Calculated properties

compound	space group	case	theory	remark	result	lab value
K4SeSO6	No. 156	-	LDA	-	computed band-gap energy 4.27 eV	-
CsRbAl2S4	No. 5	-3% uniaxial strain along [010], other dimensions held	HSE06	-	computed band-gap energy 4.54 eV	-
tungsten triselenide	No. 221	+0.8% biaxial strain in the (001) plane	PET-OMAD-S (machine-learned potential)	without LO-TO splitting	highest optical phonon frequency at Γ 252 cm-1	-
wurtzite silicon carbide	-	+1.6% uniaxial strain along [1-100]	r2SCAN	-	volume per atom 10.5 Å3/atom	unstrained SiC (P63mc): volume = 10.34 Å³/atom (diffraction)
molybdenum dinitride	No. 181	-	r²SCAN+D3(BJ)	doubtful	relative permittivity εr (electronic contribution, averaged over directions) 13.18; long-wavelength refractive index n∞ averaged over polarisation directions 3.630	-
montroydite (HgO)	Pnma	-2% biaxial strain in the (001) plane	r2SCAN	-	computed band-gap energy 1.63 eV	unstrained HgO (Pnma): band gap = 2.21 eV (300 K)
Ga4Te3Se3	P1	-	PBEsol	-	softest optical mode frequency at q = 0 (negative if unstable) 42.24 cm-1	-
CsScS2	No. 166	-	r2SCAN	-	static εr 14.1	-
Mg2Co3Ga	R-3m	+2% biaxial strain in the (0001) plane	PBEsol+SOC	-	density of states within about 0.2 eV of the Fermi energy 0.946 states/eV per atom; maximum atom-resolved spin moment 1.318 μ_B; maximum magnitude of the site-projected orbital moment 0.095 μ_B	-
NaK2Rb2F5	No. 12	-	PBEsol	without LO-TO splitting	highest optical phonon frequency at Γ 273 cm-1	-
NbIrCuAl	No. 216	-	RPA@PBEsol	doubtful: it includes the strain energy of another functional's geometry	formation energy -0.51 eV/atom	-
TiRhAl4	No. 65	-	HISS+SOC	-	volume per atom 18.1 Å3/atom	-
BaAl2SiSn	No. 156	-	r2SCAN	-	ρλ product along [001] 135.0 10⁻¹⁶ Ω m²	-
Li2ScBS4	I-4	-	r2SCAN	-	lattice parameter a 5.502 Å; c 10.07 Å; D_calc 2.156 g/cm3; average nearest-neighbor distance 2.143 Å	-
Ti4AlGe	No. 97	-	HSE06	-	C33 298.1 GPa; C44 109.5 GPa; isotropic Poisson ratio (VRH) 0.236; aggregate compressional wave velocity VP 7.140 km s⁻¹; transverse wave speed cT in a polycrystalline solid 4.199 km s⁻¹; Debye temperature from elastic constants 545.7 K	-
Mg3Cd2O5	No. 166	-	PBEsol	-	volume per atom 10.8 Å3/atom	-